First-principles data

BaPbZr$_2$O$_6$ (space group Fm-3m) / PBE0@PBE / calculated band gap 5.2 eV
GeSi$_2$N$_4$ (space group Pm), -3% uniaxial strain along [001], other dimensions held / HSE06@PBE / calculated band gap 5.2 eV
Cu$_2$ZnSnS$_3$Se (space group P1), P1 order with 50% unlike pairs / r2SCAN+D3(BJ) / calculated band gap 0.4 eV
ScYAl$_2$O$_6$ (space group P-3m1), +1.6% biaxial strain in the (11-20) plane / DFT (r2SCAN) / calculated band gap 4.6 eV
Mo4Se7Te (space group Pm) / HSEsol / calculated band gap 1.1 eV
BaTiO$_3$ (space group Amm2) / hybrid DFT (HSE06) / calculated band gap 3.5 eV [expt.: BaTiO3 (P4mm): band gap = 3.3 eV (n-type)]
zinc-blende BeS (space group F-43m), -0.75% uniaxial strain along [001] / HSE06@PBE / calculated band gap 4.0 eV [expt.: unstrained BeS (F-43m): band gap = 5.5 eV]
Mo$_2$Ta$_2$CN$_3$ (space group P3m1) / TPSS / calculated band gap 0.0 eV
GeO$_2$ (space group C2/c) / DFT (PBEsol) / calculated band gap 3.6 eV [expt.: GeO2 (amorphous): optical gap = 5.63 eV]
Zr$_2$Rh$_4$AlSb (space group R-3m), +2% biaxial strain in the (0001) plane / WC / calculated band gap 0.0 eV
GeBiSb$_3$Te$_7$ (space group P3m1) / PBE0@PBE (remark: doubtful: the step to a band edge, which was taken from another method's bands, may not hold here) / calculated band gap 0.8 eV
ordered YIn$_{1.5}$Al$_{0.5}$N$_3$ (space group Cm), on the lattice of Y2Sc3AlN6 / hybrid DFT (HSE06) / calculated band gap 1.7 eV
Cd$_2$Ge$_2$N$_3$Cl$_3$ (space group R3) / DFT (r2SCAN) / calculated band gap 1.4 eV
ZnGaAlO$_4$ (space group Imma) / PBE0@PBE / calculated band gap 5.8 eV
K$_2$NaAlF$_6$ (space group Fm-3m), -1% biaxial strain in the (111) plane / HSE03 / calculated band gap 9.2 eV
ordered In$_{0.5}$Ga$_{0.5}$As$_{0.5}$P$_{0.5}$ (space group Cm), -3% biaxial strain in the (010) plane / DFT (PBEsol) / calculated band gap 0.2 eV
In3GaN4 (space group P3m1), on the lattice of In3ScN4 / r2SCAN+rVV10 / calculated band gap 0.2 eV
1T-SnSSe / PBE0 / calculated band gap 2.1 eV [expt.: SnSSe (alloy, P-3m1): band gap = 1.59 eV (nanostructure, diffuse reflectance)]
Ti$_2$SiO$_6$ (space group C2) / DFT (PBEsol) / calculated band gap 3.7 eV
InF$_3$ (space group R-3c), at 10 GPa / HSE06@PBE / calculated band gap 6.5 eV [expt.: InF3 (R-3c) at ambient pressure: band gap = 8.2 eV]
MnWSb$_2$ (space group P-3m1), at 1.5 GPa / DFT (PBEsol) (remark: doubtful: it relaxed to a cell whose proportions differ from the given one's by over 8%) / calculated band gap 0.0 eV
ordered WS$_{0.5}$Se$_{1.5}$ (space group P3m1), +0.75% biaxial strain in the (0001) plane / HSE06@PBE / calculated band gap 1.2 eV
GaAlN2 (space group P3m1) / PBE0 / calculated band gap 4.9 eV
ScGe$_2$SbTe$_5$ (space group P3m1) / hybrid DFT (HSE06) / calculated band gap 0.6 eV
GaBP$_2$ (space group R3m), +1% uniaxial strain along [0001] / HSE06@PBE / calculated band gap 1.0 eV
In$_3$PAs$_2$ (space group I-4m2) / hybrid DFT (HSE06) / calculated band gap 0.7 eV [expt.: In3PAs2 (alloy, F-43m): band gap = 0.7 eV (0 K, transmission edge and photoluminescence)]
BSb, freestanding sheet, +1% biaxial strain in its plane / HSE06@PBE / calculated band gap 0.6 eV
NaInS2 (space group R-3m), -1.2% biaxial strain in the (0001) plane / GLLB-SC / calculated band gap 3.4 eV [expt.: unstrained NaInS2 (R-3m): band gap = 2.3 eV]
YScO$_3$ (space group R32) / GW (G0W0 from PBE) / calculated band gap 6.4 eV [expt.: YScO3 (amorphous): band gap = 6.0 eV (film)]
BaHgPbSe$_3$ (space group P-6) / DFT (r2SCAN) / calculated band gap 1.1 eV
MgInAlO4 (space group Imma), on the lattice of CdInAlO4 / HSE06@PBE / calculated band gap 3.5 eV
LiMn$_2$O$_3$ (space group C2/c), +3% biaxial strain in the (100) plane / r2SCAN+rVV10 (remark: not the ground state) / calculated band gap 0.0 eV